DFT results

* C7 Ge1 Si7 Sn1 [Cm, monoclinic], V$_{\mathrm{Si}}^{0}$ center (site 4 of 7), 48-atom simulation cell: optB88-vdW density of states N(E) averaged over approximately E$_F$ ± 0.4 eV 0.104 states/eV per atom
* O2 Si1 [Ama2, orthorhombic], S$_{\mathrm{O}}$ center (site 1 of 3), 1 out of 32: r²SCAN+rVV10 substitution energy 3.7 eV
* Au2 Ga1 Mn1 [Fm-3m, cubic], Ge$_{\mathrm{Ga}}$ center, 1 out of 8: r²SCAN+rVV10 (remark: doubtful) total magnetization of the cell 33.73 Bohr magnetons
* As1 Bi2 Ru6 Sb1 Ti4 [Cm, monoclinic]: PET-OMAD-S+D3(BJ) (machine-learned potential) bulk modulus B$_0$ 187 GPa
* Fe1 Nb2 S6, V$_{\mathrm{S}}^{0}$ center (site 1 of 3) in a sheet, 27-atom simulation cell: DFT-PBEsol z$_{max}$ − z$_{min}$ of the atomic positions 3.555 Å, average outward displacement of the defect's nearest neighbors 0.171 Å, maximum host-atom displacement 0.522 Å
* BaCa2Au2 [I4/mmm]: DFT-r2SCAN density of states N(E) averaged over approximately E$_F$ ± 0.4 eV 0.703 states/eV per atom
* In4 Pt1 Sc5(101) surface [P4/mmm, tetragonal], 9.6 Å thick layer: DFT-r2SCAN density of states N(E) averaged over approximately E$_F$ ± 0.2 eV 0.794 states/eV per atom
* Co1 Ge3 Ni1 Pd2 Zr2 [Amm2, orthorhombic]: DFT-PBEsol heat of formation -0.6 eV per atom
* Cu6 In1 O8 [I4/mmm, tetragonal], S$_{\mathrm{O}}$ center, 1 out of 16: DFT-r2SCAN substitution energy 2.4 eV
* TiTaW2 [F-43m], neutral W vacancy (next to 4 Ti and 4 W), 32-atom cell: DFT-HSE06 density of states N(E) averaged over approximately E$_F$ ± 0.4 eV 0.890 states/eV per atom
* Au1 Ba2 P1(11-20) surface [R3m, rhombohedral], 4.6 Å thick layer: DFT-PBEsol ionisation energy 3.1 eV
* ZrIrGa2 [Cmcm], neutral B interstitial, 32-atom cell: DFT-PBEsol density of states N(E) averaged over approximately E$_F$ ± 0.4 eV 0.399 states/eV per atom
* Cu1 Ni1 Te1(001) surface [P4/nmm, tetragonal], 5.8 Å thick layer: DFT-PBEsol surface formation energy 0.5 J m⁻²
* Al1 Pd2 [Pnma, orthorhombic]: DFT-HSE06 density of states N(E) averaged over approximately E$_F$ ± 0.4 eV 0.284 states/eV per atom
* Ag1 Al1 O2 [Pna2$_1$, orthorhombic], P$_{\mathrm{O}}$ center (3-fold site), 1 out of 16: DD-r²SCANH calculated widest DOS gap near the Fermi level E$_F$ 1.944 eV, calculated occupied-unoccupied gap 1.944 eV, total magnetization of the cell 1 Bohr magnetons, maximum atom-resolved spin moment 0.324 Bohr magnetons; vs observed: Ag1 Al1 O2 (Pna21): optical gap 2.95 eV (at an unstated temperature, on a powder)
* La1 O6 Os1 Ra2(110) surface [Fm-3m, cubic], 12.2 Å thick layer: DFT-r2SCAN (remark: not the ground state) surface formation energy 1.3 J m⁻²
* Pt2 Te1 [P6$_3$/mmc, hexagonal]: DFT-r2SCAN density of states N(E) averaged over approximately E$_F$ ± 0.4 eV 0.436 states/eV per atom
* Ge1 Hf2 O8 Si1 [Cmm2, orthorhombic], vanadium on the silicon site, 1 out of 4: DFT-HSE06 substitution energy -0.1 eV
* Mn1 Ru3 Ta2 [P4/mmm, tetragonal]: PBEsol+SOC density of states N(E) averaged over approximately E$_F$ ± 0.4 eV 0.650 states/eV per atom, maximum atom-resolved spin moment 3.569 Bohr magnetons, magnitude of the largest atomic orbital magnetic moment 0.028 Bohr magnetons
* Ca2 Ir1 Mg3(10-10) surface [P6$_3$/mmc, hexagonal], 10.2 Å thick layer: DFT-PBEsol density of states N(E) averaged over approximately E$_F$ ± 0.2 eV 0.680 states/eV per atom
* Al3 Ga1 Pd2 Sc3 [P-6, hexagonal]: DFT-PBEsol (remark: doubtful: the cell and its end members may not have kept one structure) ΔE$_{mix}$ vs. P-6 Sc$_3$Pd$_2$Ga$_4$ and P-6 Sc$_3$Pd$_2$Al$_4$ -39.49 meV per atom
* Fe7 Mn1(100) surface [I4/mmm, tetragonal], 7.9 Å thick layer: DFT-HSE06 (remark: doubtful) work function Φ 4.9 eV
* Al1 Pt3 [Pm-3m, cubic]: HISS density of states N(E) averaged over approximately E$_F$ ± 0.2 eV 0.526 states/eV per atom, Fermi velocity averaged over the Fermi surface 4.736 10⁵ m/s
* Al4 O2 Pb1 Ti11 [P4mm, tetragonal], middle pair: DFT-r2SCAN lattice parameter a 8.455 Å, unit-cell edge length c 7.849 Å, shortest Pb–Pb distance 3.168 Å